Calculated properties

| Formula | Space group | Case | Functional | Remark | Mean atomic volume [Å^3/atom] | observed |
|---|---|---|---|---|---|---|
| YFe3B4O12 | R32 | at 16 GPa | PBEsol | - | 9.1 | - |
| In2PSb | P-4m2 | at 4.5 GPa | MACE-MPA-0 (machine-learned potential) | - | 23.3 | - |
| CdMg3O4 | R-3m | - | PBEsol | - | 10.3 | - |
| FeSnPb2O6 | R-3 | R-3 ordering, 100% unlike pairs | rVV10 | doubtful | 15.5 | - |
| TaNb2VN4 | Pmm2 | under biaxial strain of +3% in the (001) plane | PBEsol | - | 10.6 | - |
| PbCdTe2 | R3m | - | LDA | - | 38.4 | - |
| PbTa7O9 | P4/mmm | - | PBEsol | - | 12.6 | - |
| C11H12FAtN4O3 | P1 | - | LDA | - | 9.4 | - |
| tetragonal calcium titanate perovskite | - | -1.5% [110] uniaxial strain | r2SCAN | - | 11.1 | unstrained CaTiO3 (I4/mcm): volume 11.76 Å³/atom (298 K, diffraction) |
| LaRu2FeO6 | R3 | - | OFR2 | doubtful | 11.4 | - |
| rock-salt cesium fluoride | - | - | SCAN | - | 27.1 | volume 27.11 Å³/atom (diffraction) |
| double perovskite Ba2UZnO6 | - | - | r2SCAN | - | 14.8 | - |
| PbCd2SeTe2 | P3m1 | at 2 GPa | PET-OMAD-S (machine-learned potential) | - | 33.7 | - |
| C10H6Ga2F4N4 | C2/m | +3% [001] uniaxial strain | r2SCAN+rVV10 | - | 11.6 | - |
| Pt3In | I4/mmm | +0.8% [110] uniaxial strain | LDA | - | 15.9 | unstrained Pt3In (Pm-3m): volume 15.86 Å³/atom (diffraction) |
| CuAl3P2Te2 | P-4m2 | - | SCAN+rVV10 | - | 23.3 | - |